Computed values

Hg6TeS5 (P31m)
functional: hybrid DFT (HSE06)
theoretical E_gap: 0.31 eV

SiGe4 (R-3m), at p = 1.5 GPa
functional: GW (G0W0 from HSE06)
theoretical E_gap: 0.98 eV
experimental value: Ge0.8Si0.2 (diamond, random alloy, Fd-3m) at ambient pressure: band gap = 0.85 eV (300 K)

Sb2Se2Te (R-3m), [0001] axis strained uniaxially by +1%
functional: vdW-DF-cx
theoretical E_gap: 0.56 eV

Al2AsSb (R3m), using the Ga2AsSb cell parameters
functional: DFT (LDA)
theoretical E_gap: 0.80 eV

CdNaCO3F (P-6m2)
functional: DFT (PBEsol)
theoretical E_gap: 2.09 eV

MgCu2-type Fe2Zr
functional: HISS
theoretical E_gap: 0.00 eV

In4Ag4Se5S3 (P1), -1% (001) biaxial strain
functional: mBEEF
theoretical E_gap: 0.86 eV

rock salt neptunium monosulfide, +2.4% (001) biaxial strain
functional: HSE12s
theoretical E_gap: 0.00 eV